Simulation summary

## indium lithium oxide InLi7O4 (No. 12)
SevenNet-l3i5 (machine-learned potential) results
remark: without LO-TO splitting
top zone-centre optical mode: 809 1/cm

## tantalum vanadium carbide TaVC2 (No. 166)
DFT-PBEsol results
DOS within ~0.2 eV of E_F: 0.402 states/eV per atom
mean carrier speed at the Fermi energy: 4.979 10⁵ m/s
modulus of rigidity (Hill average): 231.2 GPa
E_VRH: 561.2 GPa
elastic stiffness constant C11: 622.8 GPa
elastic stiffness constant C12: 172.2 GPa

## cesium silver indium iodide Cs2AgInI6 (No. 225)
PBE+D3(BJ) results
formation enthalpy: -1.31 eV atom⁻¹

## ordered Mg0.5Cd0.25Zn0.25O (No. 156), P3m1 atomic arrangement with 40% mixed pairs
revPBE results
computed E_gap: 1.09 eV

## InBNSb (R3m)
PET-OMat-S (machine-learned potential) results
volume: 17.7 Å3/atom

## YSc3InN5 (Cm)
DFT-PBEsol results
CBM effective mass: 0.38 m₀

## scandium gallium oxide ScGaO3 (No. 155)
DFT-PBE results
remark: doubtful: it includes the strain energy of another functional's geometry
formation enthalpy: -2.62 eV atom⁻¹

## SnGe6Pb (No. 6)
MACE-MPA-0 (machine-learned potential) results
formation enthalpy: 0.11 eV atom⁻¹

## tungsten sulfide WS2, freestanding sheet
DFT (LDA) results
ionization energy: 5.94 eV

## Fe2PtNi (I4/mmm)
DFT-PBEsol results
volume: 12.1 Å3/atom

## lonsdaleite-type Sn
GFN1-xTB (tight binding) results
volume: 34.5 Å3/atom
experimental value: Sn (I41/amd): volume = 27.05 Å³/atom (diffraction)

## PbZn3S4 (P3m1)
DFT (r2SCAN) results
volume: 22.6 Å3/atom

## niobium manganese nitride NbMnN (No. 109), (001) plane strained biaxially by +2%
DFT-PBEsol results
lattice strain Δd/d_0 of the (001) planes: -2.577 %

## ordered V2Ga0.5Al0.5B2 (No. 65)
MACE-MPA-0 (machine-learned potential) results
modulus of rigidity (Hill average): 137.5 GPa
E_VRH: 346.0 GPa

## titanium telluride Ti3Te4 (No. 12), (001) plane strained biaxially by +0.5%
DFT-PBE results
maximum first-shell Ti–neighbour separation r_max: 3.430 angstrom
lattice strain Δd/d_0 of the (001) planes: -0.265 %

## zirconium palladium silicide ZrPdSi4 (No. 38)
DFT-PBEsol results
formation enthalpy: -0.34 eV atom⁻¹

## MgCdSn2O6 (R3), at 10 GPa
DFT (r2SCAN) results
computed E_g^dir: 2.788 eV

## potassium iron hafnium oxide KFeHf2O6 (No. 47)
PET-OMat-S (machine-learned potential) results
volume: 14.5 Å3/atom

## In5GaSbBi5 (No. 25)
r2SCAN+D3(BJ) results
remark: doubtful: the average over energy may be far from the value at the Fermi level itself, and can even change the other way
DOS within ~0.4 eV of E_F: 0.313 states/eV per atom

## LuCu2Si2 (I4/mmm)
DFT-PBEsol results
volume: 14.8 Å3/atom

## ordered Cd0.25Zn0.75S0.5Se0.5 (No. 156), (0001) plane strained biaxially by -2.4%
DFT-PBE results
harmonic average of the effective mass of holes over crystal directions: 0.325 m₀
strain energy E_s: 10.06 meV atom⁻¹
half-trace of the in-plane stress tensor (compression negative): -2.846 GPa

## potassium lanthanum titanium oxide K2La2Ti3O10 (No. 139), +1.6% biaxial strain in (110), no Poisson relaxation
DFT-PBE results
CBM effective mass: 0.65 m₀

## Ga2PAs (P-4m2), +1% biaxial strain in the (100) plane, other dimensions held
DFT-PBEsol results
harmonic average of the effective mass of holes over crystal directions: 0.129 m₀
strain energy E_s: 2.473 meV atom⁻¹
half-trace of the in-plane stress tensor (compression negative): 1.817 GPa

## rutile CoF2, (001) plane strained biaxially by +1.6%
SevenNet-l3i5 (machine-learned potential) results
volume: 12.4 Å3/atom
experimental value: unstrained CoF2 (P42/mnm): volume = 11.68 Å³/atom (diffraction)